Simulation summary

r²SCAN run on PbTeO3 [P41], at 300 K finished: median mean free path of heat carriers = 8.4 nm, κ-weighted median phonon speed = 1.5 km s⁻¹, median relaxation time τ of the heat carriers = 5.0 ps
r²SCAN run on tetragonal Ga2SiS [I-42d, no. 122] finished: Ga RMS displacement per axis at 0 K = 0.045 Å, Si RMS displacement per axis at 0 K = 0.050 Å, S RMS displacement per axis at 0 K = 0.050 Å
r²SCAN run on hexagonal HoK3Si2O7 [P63/mcm, no. 193] finished: rms thermal displacement of K atoms parallel to c at 298 K = 0.133 Å, r.m.s. amplitude of thermal vibration of K transverse to the c-axis at T = 298 K = 0.116 Å, rms thermal displacement of Ho atoms parallel to c at 298 K = 0.066 Å, r.m.s. amplitude of thermal vibration of Ho transverse to the c-axis at T = 298 K = 0.064 Å, rms thermal displacement of Si atoms parallel to c at 298 K = 0.066 Å, r.m.s. amplitude of thermal vibration of Si transverse to the c-axis at T = 298 K = 0.069 Å
r²SCAN+U run on double perovskite MnNiSm2O6 (remark: without LO-TO splitting) finished: ω_max(Γ) = 647 1/cm [observed: MnNiSm2O6 (P21/c): highest zone-centre phonon = 641 cm⁻¹ (nanostructure, Raman)]
HSE06+SOC run on tetragonal barium yttrium niobium oxide Ba2YNbO6 [I4/m, no. 87], electron transport finished: Seebeck coefficient (1e+18 cm⁻³ doping, 300 K) = -658 μV K⁻¹, Seebeck coefficient (1e+19 cm⁻³ doping, 300 K) = -460 μV K⁻¹, Seebeck coefficient (1e+20 cm⁻³ doping, 300 K) = -264 μV K⁻¹, Seebeck coefficient (1e+21 cm⁻³ doping, 300 K) = -90 μV K⁻¹
r²SCAN run on Rb2Sr2(CO3)3 [I213] (remark: signs depend on the cell's orientation) finished: piezoelectric stress constant (e14) = -0.04 C m⁻²
r²SCAN run on Na2SrV4O12 [P4/nbm] finished: dω_max/dP = 5.1 cm-1/GPa, Gruneisen parameter of the highest phonon mode = 0.23, minimum mode Grüneisen parameter for frequencies at or above 50 cm-1 = -0.13, K0 = 44 GPa
r²SCAN run on A15 Mo3Si [Pm-3n, no. 223] finished: resistivity ρ at 300 K = 13.0 micro-ohm cm [observed: resistivity = 21.6 μΩ cm (293 K)]
r²SCAN run on ceria (CeO2) finished: dω_max/dP = 3.5 cm-1/GPa, Gruneisen parameter of the highest phonon mode = 1.52, minimum mode Grüneisen parameter for frequencies at or above 50 cm-1 = 1.52, K0 = 192 GPa [observed: bulk modulus = 220 GPa (powder, high-pressure synchrotron X-ray diffraction)]
r²SCAN run on orthorhombic lithium aluminum selenide LiAlSe2 [Pna21, no. 33] finished: ΔHf = -1.26 eV per atom
r²SCAN run on rhombohedral scandium indium sulfide ScInS2 [R-3m, no. 166] finished: static dielectric constant = 69.3
r²SCAN run on rhombohedral ordered CaSe0.5S0.5 [R-3m, no. 166], at 300 kelvin finished: third-order anharmonic force in classically sampled thermal configurations as a percent of the harmonic force = 17, percentage share of four-phonon interactions in the scattering of heat-conducting phonons = 11, off-diagonal contribution to lattice thermal conductivity in percent = 1